crystal; space group; system; lab value; theory; remark; result
Ti₂CuAl; Pmmm; -; -; PBEsol; -; volume per atom 15 Å3/atom
Sc3CuO; Cmcm; +2% uniaxial strain along [100], other dimensions held; -; r²SCAN; -; "N(E) within ~0.2 eV of EF 0.861 states/eV per atom; energy relative to the unstrained structure 3.549 meV per atom; uniaxial stress (tension positive) 3.628 GPa"
ScAlSi₂; P3̄m1; -; -; PBEsol; without LO-TO splitting; maximum zone-center phonon frequency (no LO-TO splitting) 424 cm⁻¹
Hf₂GaN; R3̄m; -; -; mBEEF; doubtful: it includes the strain energy of another functional's geometry; formation energy per atom -1.1 eV/atom
ZrHfCu; P4/nmm; -; -; PBEsol; -; N(E) within ~0.2 eV of EF 0.580 states/eV per atom
Ag₇AuGa₂Sb; Cm; -; -; LDA; doubtful: it includes the strain energy of another functional's geometry; formation energy per atom 0.0 eV/atom
Ag₂SiO₃; P2₁2₁2₁; +0.8% uniaxial strain parallel to [010]; unstrained Ag2SiO3 (P212121): volume = 13.35 Å³/atom (diffraction); MACE-MPA-0+D3(BJ) (machine-learned potential); -; volume per atom 14 Å3/atom
Ti₂FeIr₂PdTl₂; P4̄m2; keeping the Ti₂FeIr₂PdAl₂ lattice; -; WC; -; magnetic moment per atom 0.1 μ_B/atom
C₆H₁₈BGaO; P2₁/c; external pressure of 0.5 GPa; -; revPBE0; -; calculated direct band gap 7.865 eV
Sc₃Y₂Ga₂N₇; R3m; under biaxial strain of -2.4% in the (0001) plane; -; EV93; -; electron band mass 0.35 mₑ
HgZn2S2Se; R3m; -; -; PET-OMAD-S+D3(BJ) (machine-learned potential); -; formation energy per atom -0.5 eV/atom
HfWCSi; R3m; at 10 GPa; -; r²SCAN; doubtful: the average over energy may be far from the value at the Fermi level itself, and can even change the other way; N(E) within ~0.2 eV of EF 0.254 states/eV per atom
Ta₃CdN; Cmcm; -; -; r²SCAN; -; formation energy per atom -0.4 eV/atom
Zr₂Ag; Cmmm; -; -; PBEsol; -; "N(E) within ~0.2 eV of EF 1.465 states/eV per atom; G_Hill 26.91 GPa; Hill-averaged Young's modulus 74.65 GPa; ν (Hill average) 0.387; polycrystalline P-wave velocity 4.269 km s⁻¹; polycrystalline transverse sound velocity 1.831 km s⁻¹"
Ag₃NbSeTe₃; Ima2; Cm chemical order, 42% hetero-pairs; -; DD-RSH-CAM; -; calculated VBM–CBM gap 2.1 eV
CO₂; P4₂/mnm; external pressure of 1 GPa; -; DSH; -; calculated VBM–CBM gap 11.9 eV
PS3F; Pc; +3.6% biaxial strain in the (100) plane, other dimensions held; -; LDA; -; electron band mass 1.93 mₑ
HfZrIr2Co2In2; P-4m2; -; -; HSE06; -; magnetic moment per atom 0.3 μ_B/atom
C₉H₅N; P1̄; under biaxial strain of +1.5% in the (001) plane; -; HSE06+D3(BJ); -; calculated VBM–CBM gap 3.9 eV
Zr₆IrCo; I4/mmm; -; -; r²SCAN; -; volume per atom 20 Å3/atom
Sc₅Si₄; C2/m; -; -; r²SCAN; -; compression modulus 97 GPa
MoFeIrSi; R3m; -; -; PBEsol+DMFT; -; "maximum long-time d-shell magnetic moment in the paramagnetic phase 2.129 Bohr magnetons; instantaneous d-shell moment (maximum over sites) 2.482 Bohr magnetons"
Ca6MoWO12; R-3; +3% uniaxial strain along [11-20]; -; TASK; -; calculated VBM–CBM gap 3.5 eV
Fe₂Ni₃Ge; P3̄m1; -; -; SevenNet-l3i5 (machine-learned potential); -; compression modulus 160 GPa